zinc-blende ZnS by PBE0@PBE => calculated minimum direct band gap 4.213 eV [measured: band gap 3.84 eV (β, zincblende)]
hexagonal ordered Si0.5Ge0.5 (space group P63/mmc, no. 194) by LDA => mean density of states in a window of roughly ±0.2 eV centred on E_F 0.368 states/eV per atom
Na2Y2Mn3O10 (space group I4/mmm) by PBE+U => enthalpy of formation -2.4 eV atom⁻¹
rhombohedral ordered GaP0.25As0.75 (space group R3m, no. 160) by PW91 => hole eff. mass (directional harmonic avg.) 0.078 m₀
CrVO4 (space group Cmmm) by r²SCAN (remark: doubtful: it includes the strain energy of another functional's geometry) => enthalpy of formation -2.5 eV atom⁻¹
orthorhombic ordered Sb2Se1.5S1.5 (space group Pmn21, no. 31), -2.4% (010) biaxial strain, out-of-plane dimension fixed by PBE0@PBE (remark: doubtful: the k-points may have missed a band edge, or a crossing of bands) => calculated band gap E_g 1.8 eV [measured: Sb2Se1.5S1.5 (alloy, Pnma): band gap 1.33 eV (nanostructure, optical absorption)]
In3PAsSb (space group P3m1) by PBE => crystallographic density D_x 5.153 g/cm^3, average nearest-neighbour interatomic distance 2.662 angstrom, unit-cell parameter a 4.425 angstrom, unit-cell parameter c 10.87 angstrom, mean distance between the indium site and the 4 closest atoms 2.715 angstrom
B2 ThAs by PBEsol => enthalpy of formation -1.2 eV atom⁻¹